| crystal | symmetry | method | V/N [A^3/atom] | measured |
|---|---|---|---|---|
| C₁₂H₁₂N₂Te₂ | P-1, #2 | PET-OMAD-S+D3(BJ) (machine-learned potential) | 11 | volume = 11.63 Å³/atom (93 K, diffraction) |